Calculated properties

ωB97M-V//ωB97X-D3(BJ) gives the gas-phase ion-pair dissociation e⁻ + NH3 → NH2⁺ + H⁻ + e⁻ (remark: not checked against measurements) a thermochemical threshold at 0 K of 14.89 eV.
DD-r²SCAN gives the N vacancy (VN) in GaN (net spin 0 μB at charge +1 and 1 μB at charge 0) a (+/0) CTL above the VBM of 3.30 eV and a (+/0) CTL below the CBM of 0.39 eV.
HISS predicts that a threefold-coordinated C atom (Si_3≡C•) near the interface of SiO2 on polar 4H-SiC faces (0.8 Å into the 4H-SiC from interface 2, the C face, (000-1), of 4H-SiC against SiO2, total charge 0, reaction: C• + H2 → C-H + H) (remark: one path at one site in one model; the products have a lower arrangement; the same calculation in HSE06 missed its lab check) has an EFS − E(DB⁰) − E(H2, gas) of 0.50 eV.
HSE06 on r²SCAN geometries predicts that an O atom (neighbours Zn at 1.88 Å (which has 2 O), Zn at 2.01 Å (3 O), Ga at 2.05 Å (5 O), Zn at 2.23 Å (4 O); 2.55 Å from the defect) at an O vacancy holding one H (charge 0; as H on metal; the missing O was bonded to 4 Zn; nearest metals Zn at 1.8 Å, Zn at 1.8 Å, Zn at 2.2 Å, Zn at 2.7 Å and Zn at 3.3 Å) in amorphous Ga-Zn-O with Ga:Zn = 1:5 (remark: not checked against measurements; a learned potential made the glass; it may ionize in a larger cell; this form is never the stable one in HSE06) has a ¹⁷O isotropic hyperfine coupling constant of -60.7 MHz, a smallest-magnitude principal value of the ¹⁷O hyperfine tensor of -49.3 MHz, a principal value of A(¹⁷O) with the second-largest magnitude of -49.6 MHz and a ¹⁷O HFC tensor principal value of greatest magnitude of -83.2 MHz.
ωB97M-V/C-PCM//B3LYP-D4 gives the cleavage of the Hf–O bond by aqueous OH⁻ in the Hf(OH)3-OHf(OH)3 cluster model of HfO2 (2 further explicit waters, etchant at 1 mol/L, hydrolysis) (remark: this method missed its lab check; the change with temperature is unreliable; the metal has fewer neighbors than in many solids, so may react far more easily than its film; the metal may hold too few waters; ωB97M-V's barriers on metals are below measured ones; forms with a further bridge, which can be much lower, were left out) a log10(k_Eyring/s⁻¹) per bond at 80 °C with 1 mol/L etchant of 1.0.
PBEsol ΔSCF on r²SCAN geometries predicts that a Pt atom (bonded to 1 O at 2.03 Å and 9 Pt at 2.70 to 3.00 Å; in the electrode's outer plane) in a stack of amorphous HfO2 MIM capacitor with Pt(111) electrodes (remark: atoms' shifts narrowly missed their lab check; one small model of the interface; the stack has a lower, rebuilt form) has a ΔBE (Pt 4f, vs. electrode-interior mean) of 0.32 eV, a Pt 4f XPS shift (initial-state part, referenced to the average peak position inside the electrode) of 0.18 eV and a final-state term of ΔEB(Pt 4f) relative to the mean EB in the electrode interior of 0.14 eV.
transition-state theory on rev-vdW-DF2//r²SCAN+rVV10 predicts that the reaction Ge-H* + Ge2H6 → Ge-GeH2(GeH3)* + H2 on H-terminated Si0.5Ge0.5(100)-(2×1) (one H per dimer atom) (1.22 nm² cell, gas at 10 Pa) (remark: this method missed its lab check on sticking probabilities; a lower path may exist; one random arrangement of the alloy) has an Arrhenius activation energy for reaction from the adsorbed state (250 °C) of 1.69 eV, a log10 k_fwd (k_fwd in s⁻¹, adsorbed reactant) at 250 °C of -3.9, a lg(k_rev/s⁻¹), T = 250 °C of -9.8 and a log10 γ (γ = reaction probability per collision) at 250 °C of -17.5.
r²SCAN on r²SCAN+rVV10 geometries gives the adsorbed product of the step O-H* + SiMe3(NMe2) → O-SiMe3* + HNMe2 on GaAs(110) surface with every topmost Ga capped by one OH and every topmost As by one H (coverage 0.74 per nm²) (remark: the surface is metastable, as it has a lower form; the product may have lower forms) a vacuum-level shift upon adsorption (vs. the adsorbate-free surface) of -0.13 eV.
PBEsol on r²SCAN+rVV10 geometries gives an unsupported 8-cation-layer ZrO2 (110) slab cleaved from the monoclinic P21/c phase (with 2 × (O replaced by 2 F) on each face per 39 Å² cell) (remark: not checked against measurements) a surface energy σ (mean of both faces, relative to the crystal and free HF and H2O at 0 K) of -0.34 J/m2, a total energy referenced to the monoclinic (P21/c) bulk crystal and isolated HF and H2O at T = 0 K of -103.5 meV per cation, a formation energy of the F-substituted slab from the clean slab and HF with loss of H2O, per O replaced by 2 F (negative if favourable) of -2.065 eV and a magnitude of the vacuum-level offset between the two faces of 0.00 eV.
ωB97X-D3(BJ) gives gaseous ZnMe(NHMe) (name: methyl(methylamido)zinc) a Hirshfeld charge q(Zn) of 0.51 e, a total Hirshfeld charge of the methyl group of -0.23 e and a Hirshfeld charge on the methylamido ligand of -0.29 e.
harmonic transition-state theory on optB88-vdW//rev-vdW-DF2 predicts that CCHCHCHC* → CCHCHCC* + H* on Al/Ni-terminated NiAl(110) (remark: the same calculation in rev-vdW-DF2 missed its lab check on barriers; a much lower path may exist) has a log10 k_fwd (s⁻¹) at 200 °C of -8.3, a log10 k_fwd (s⁻¹) at 300 °C of -4.6, a log10 k_fwd (s⁻¹) at 400 °C of -2.0 and a common logarithm of the rate constant of the back reaction in s⁻¹ per site, at 300 °C and unit coverages of 0.4.
transition-state theory on ωB97M-V//r²SCAN+rVV10 predicts that bis(cyclopentadienyl)dimethylhafnium adsorbed on a full inhibitor layer of aniline (bound by aniline + OH* → C6H6N* + H2O; 4.2 per nm²), less one molecule per cell, on amorphous HfO2 surface bearing 6.7 OH groups per nm² (1.19 nm² cell) (remark: not checked against measurements; one patch of a glass that a learned potential made; with estimated vibrations) has an activation energy for molecular desorption from the Arrhenius equation at 250 °C of 0.81 eV, a decadic logarithm of the molecular desorption rate constant in s⁻¹ at 150 °C of 8.1, a decadic logarithm of the molecular desorption rate constant in s⁻¹ at 250 °C of 10.0 and a decadic logarithm of the molecular desorption rate constant in s⁻¹ at 350 °C of 11.2.
DD-PBE0 on HSE06 geometries gives the vacancy–H complex (V_Mg–H_i) in MgO (charge 0, spin 1/2, about C4v symmetry, nucleus: Mg with 6 O at 2.04 to 2.15 Å, 2.14 Å from the atom with the most spin, mean of 4 alike) (remark: HSE06, which gave the structure, may spread the hole too far) a ²⁵Mg nuclear quadrupole coupling constant of 3.85 MHz and a spin-up minus spin-down electron count in the atom's Voronoi cell of -0.005 electrons.
DFT-r2SCAN predicts that Sn on Ga's site with added H near the interface of amorphous HfO2 on amorphous InGa3Zn2O8 (2.6 Å into the amorphous InGa3Zn2O8 from interface 1) (remark: one site in one model; includes a wider rearrangement of the stack; not checked against measurements) has a hydrogen binding energy (positive when bound, relative to the free atom) for EF at the top of the valence band of amorphous InGa3Zn2O8 of 5.17 eV, a hydrogen binding energy (positive when bound, relative to the free atom) for a midgap Fermi level in amorphous InGa3Zn2O8 of 4.32 eV and an energy gain on capture of a free H atom (positive if bound), Fermi level at the a-InGa3Zn2O8 conduction band minimum of 3.46 eV.
r²SCAN ΔSCF on r²SCAN+rVV10 geometries gives a Cl atom (bonded to Ti, and to Al of the surface; Cl-Ti 2.66 Å, Cl-surface Al 2.30 Å) of intact adsorbed TiCl4 on a-Al2O3 (7.2 F/nm²) (coverage 0.90 per nm²) (remark: not checked against measurements; one small patch, and a learned potential made the glass; the surface is metastable, as it has a lower form; partly dissociated, with a bond stretched by over 18%; a bond of the surface opens) a Cl 2p3/2 binding energy shift relative to Cl bonded to Ti in gas-phase TiCl4 of 0.03 eV, an initial-state term of ΔEB(Cl 2p3/2) relative to Cl attached to Ti in TiCl4 gas of 0.80 eV and a final-state effect on the Cl 2p3/2 core-electron binding energy shift from Cl bonded to Ti in gaseous TiCl4 of -0.77 eV.
RPBE//rev-vdW-DF2 predicts that the reaction SiH3I* → SiH2I* + H* on Si-terminated CoSi2(111) (remark: the saddle is mainly another motion than the bond's breaking) has an Ea,app (from the gas-phase reactant) of 0.54 eV.
HSE06 on r²SCAN+rVV10 geometries gives the antipolar Pbca phase of ZrO2 with 3.12% of the cations replaced by Gd, another 3.12% by Sc and 1.56% of the O atoms removed for charge compensation (stress-free, one quasi-random Zr30GdScO63 cell) (remark: not checked against measurements) a relative energy with respect to the ferroelectric Pca2_1 phase of -3.4 meV per formula unit.
DFT-PBEsol predicts that Lu/Ta co-doped orthorhombic Pbcn Hf0.5Zr0.5O2 with 3.12% Lu and 3.12% Ta on the cation sites (stress-free, one quasi-random Hf15Zr15LuTaO64 cell) (remark: not checked against measurements) has a shortest lattice parameter of the pseudocubic cell of 4.944 Å, an intermediate pseudocubic lattice constant of 5.202 Å and a longest pseudocubic axis of 5.700 Å.
HSE06 ΔSCF on r²SCAN geometries gives an O atom (neighbours In at 2.11 Å (which has 5 O), In at 2.13 Å (6 O), In at 2.30 Å (5 O), In at 2.38 Å (6 O); 1.7 Å from the defect) at an O vacancy (charge +2; the missing O was bonded to 3 In; nearest metals In at 2.0 Å, In at 2.3 Å, In at 2.7 Å, In at 3.2 Å and In at 3.3 Å) in amorphous In-Zn-O with In:Zn = 5:1 (remark: not checked against measurements; a learned potential made the glass; without the cell's charged background, about 0.2 eV higher per unit of positive charge) an O 1s core-level binding energy shift relative to the O average in the defect-free film of 0.65 eV.
PBEsol + Boltzmann transport with a constant mean free path predicts that TaPt2 (Cmcm) (r2SCAN structure, axes c < b < a) (remark: the same calculation in r2SCAN missed its lab check) has an effective carrier density derived from the magnitude of the averaged Hall coefficient at 295 K of 5.08 ×10²² cm⁻³ and a Hall mobility per nm of mean free path at 295 K of 0.784 cm²/Vs.
DFT-r2SCAN predicts that Pca2₁ Hf0.5Zr0.5O2 with 6.25% Sc on cation sites, compensated by vacancies on 1.56% of O sites ((111) film at -1% biaxial strain, one quasi-random Hf15Zr15Sc2O63 cell, single domain, axis 1 the long one and 3 along the polarization as counted from fluorite) (remark: not checked against measurements) has a C44 of 86 GPa, a C55 of 87 GPa and a C66 of 123 GPa.
transition-state theory on optB88-vdW//r²SCAN+rVV10 predicts that the reaction C3H9OSi* + H2 → C3H10OSi + H* at a full inhibitor layer of (dimethylamino)trimethylsilane (bound by SiMe3(NMe2) + H* → SiC3H9* + C2H7N; 3.4 per nm²) on amorphous TiO2 surface bearing 4.1 OH groups per nm² (1.46 nm² cell, gas at 10 Pa) (remark: r2SCAN+rVV10 missed its lab check on layers' densities and losses; one patch of a glass that a learned potential made) has a log10(r_net / s⁻¹) per site at 150 °C, competing reactions neglected of -20.7, a log10(r_net / s⁻¹) per site at 250 °C, competing reactions neglected of -15.3, a log10(r_net / s⁻¹) per site at 350 °C, competing reactions neglected of -11.9 and a log10(r_net / s⁻¹) per site at 450 °C, competing reactions neglected of -9.7.
DFT-r2SCAN predicts that Au5InK3 (Imma, No. 74) (axes a < c < b) has a unit-cell parameter a of 5.580 Å, a length of lattice vector b of 19.760 Å and a cell length c of 8.477 Å. In the lab, it shows a = 5.561, b = 19.645, c = 8.502 Å (293 K, diffraction, on the paper's own axes).
DFT-r2SCAN gives interstitial O in amorphous In-Ga-Zn oxide (In:Ga:Zn = 5:1:6) (at a site where it rests at charge 0 as a peroxide ion, with O bonded to Zn at 2.15 Å, In at 2.26 Å, Zn at 2.45 Å, and O bonded to Zn at 2.01 Å, In at 2.23 Å, Ga at 2.32 Å) (remark: a learned potential made the glass; not checked against measurements, and a related check on crystals missed; a single hole may be bound too weakly; one site in one model; includes a lasting rearrangement of the glass) a (0/-) CTL below the CBM of 0.11 eV, a (-/2-) CTL below the CBM of 0.49 eV, a (0/-) CTL above the VBM of 0.91 eV and a (-/2-) CTL above the VBM of 0.53 eV.
optB88-vdW//rev-vdW-DF2 predicts that the reaction HI* + O* → OH* + I* on Mo(110) (remark: the same calculation in rev-vdW-DF2 missed its lab check) has an activation energy relative to the separately adsorbed reactants of 0.12 eV.
DFT-r2SCAN predicts that InGaZnO4 (R3m) with Ta on 6.25% of the Ga sites (7.7×10²⁰ cm⁻³) (crystal with Ga and Zn in separate layers, periodic array of neutral dopants, at the undoped r2SCAN lattice) (remark: not checked against measurements) has a mean lattice strain Δa/a on cell relaxation of 0.435 %, a strain along the c axis if the cell were allowed to relax of 0.264 %, a stress-free strain perpendicular to c of 0.521 %, a fractional lattice constant change divided by dopant number density of 5.68 Å^3 and a calculated strain-induced band-gap shift (dopant lattice strain only) of -0.046 eV.
transition-state theory on r²SCAN+rVV10 predicts that the reaction O-H* + MoOF4 → O-MoOF3* + HF at a full inhibitor layer of (dimethylamino)trimethylsilane (bound by SiMe3(NMe2) + H* → SiC3H9* + C2H7N; 2.8 per nm²), less one molecule per cell, on amorphous SiO2 with 4.1 OH per nm² (1.45 nm² cell, gas at 10 Pa) (remark: not checked against measurements; one patch of a glass that a learned potential made; the slab has a lower form; with estimated vibrations) has a log10 k_des (k_des in s⁻¹) for the gaseous product at 400 °C of 9.8 and a log10 γ (γ = reaction probability per collision) at 400 °C of -5.3.
ωB97M-V/SMD//B3LYP-D4 gives the cleavage of the Si–N bond by aqueous OH⁻ in the Si(OH)3-NHCH3 cluster model of SiCN (3 further explicit waters, etchant at 1 mol/L, associative path) (remark: this method missed its lab check; ωB97M-V's Si-N barriers are far below those from measured etch rates) a gas-phase electronic contribution to ΔG‡ at 25 °C of 68.6 kJ mol⁻¹, an implicit solvation contribution to the free energy barrier at 25 °C of -11.3 kJ mol⁻¹, a vibrational zero-point term in the activation Gibbs energy at T = 25 °C of -8.0 kJ mol⁻¹, a thermal enthalpy contribution to ΔG‡ at 25 °C of 1.1 kJ mol⁻¹ and an entropy term (-TΔS) of the free energy barrier at 25 °C of -3.1 kJ mol⁻¹.
optB88-vdW//r²SCAN+rVV10 predicts that the reaction OH* + Hacac → acac* + H2O (Hacac = acetylacetone (enol)) on OH-covered Cu2O(100) (5.6 bridging OH per nm²), a model for native Cu oxide (1.43 nm² cell) (remark: r2SCAN+rVV10 missed its lab check on barriers) has a reaction barrier from the adsorbed state of 0.81 eV and a saddle-point energy relative to the isolated reactants of -0.11 eV.
ωB97M-V//ωB97X-D3(BJ) gives cleavage of the TiCl(OH)–Cl bond in gas-phase TiCl2(OH) (remark: not checked against measurements) a dissociation energy at 0 K of 4.65 eV.
LAK on r²SCAN geometries gives an O atom (bonded to 1 In, 1 Ga and 1 Zn at 1.80 to 2.10 Å) in amorphous InGaZnO4 (cooled at 270 K/ps) (defect-free, quenched sample 2) (remark: such values missed their lab check; a learned potential made the glass; the sign means little, as η is near 1) a ¹⁷O QCC (C_Q) of 4.11 MHz.
DD-r²SCAN gives the O–O complex (OC–OC) in 4H-CSi (P6_3mc, No. 186) (in its lowest form at each charge) (remark: not checked against measurements) a relaxation volume ΔV_rel of the -1 charge state, Fermi energy at the valence band edge of 2.9 Å^3, a V_rel (q = -1, EF = CBM) of 2.5 Å^3, a biaxial strain coefficient of the formation energy ((001) plane, tensile strain positive) in charge state -1, Fermi energy at the valence-band maximum of -9 meV/%, a strain sensitivity of the defect formation energy under [100] uniaxial tensile stress, signed minimum over orientations (q = -1, Fermi level at VBM) of -14 meV/% and an upper limit over orientations of the formation energy vs. tensile strain slope, uniaxial stress along [100], charge -1, Fermi energy at the valence band edge of 3 meV/%.